r2SCAN meta-GGA predicts that HfZr4C4 [P41] has a magnetic moment of 0.00 μB/atom.
r2SCAN meta-GGA predicts that Au1 Ga1 In2 O5 [No. 12] has a magnetic moment of 0.00 μB/atom.
r2SCAN meta-GGA gives CrGe4 [I4/mmm] (remark: the magnetic order is undecided) a magnetic moment of 0.53 μB/atom.
DFT (PBEsol) gives Co3 Mn1 [No. 221] a magnetic moment of 0.36 μB/atom. Experimentally, Co0.75Mn0.25 (alloy, Fm-3m) has a saturation moment per atom of 0.5 μB (magnetisation).
HSEsol gives Ag1 Hg2 In1 Te4 [No. 111] a magnetic moment of 0.00 μB/atom.
r2SCAN meta-GGA gives Ba3 La2 Sb4 [No. 139] (remark: the magnetic order is undecided) a magnetic moment of 0.07 μB/atom.
r2SCAN meta-GGA gives Co2 Pd1 Pt1 [No. 187] a magnetic moment of 1.16 μB/atom.
r2SCAN meta-GGA predicts that Zr2Co2Cd [P4/mbm] has a magnetic moment of 0.00 μB/atom.
r2SCAN+rVV10 predicts that RuTeS [P21/c] has a magnetic moment of 0.00 μB/atom.
r2SCAN meta-GGA predicts that Al1 C1 Fe2 Th1 [No. 63] has a magnetic moment of 0.00 μB/atom.
r2SCAN meta-GGA predicts that B2 Mg2 Ni1 [No. 127] has a magnetic moment of 0.00 μB/atom.
r2SCAN+D4 predicts that Br2 S1 Zr2 [No. 194] has a magnetic moment of 0.00 μB/atom.
r2SCAN meta-GGA gives La1 O6 Sc2 Y1 [No. 105] a magnetic moment of 0.00 μB/atom.
r2SCAN meta-GGA predicts that Al4 Cu1 Fe2 Pd3 Zn2 [No. 164] has a magnetic moment of 0.00 μB/atom.
HSE06+D3 predicts that Bi4 Te5 [No. 164] has a magnetic moment of 0.00 μB/atom.
DFT (PBEsol) predicts that C1 Ge1 Mn2 [No. 194] has a magnetic moment of 0.00 μB/atom.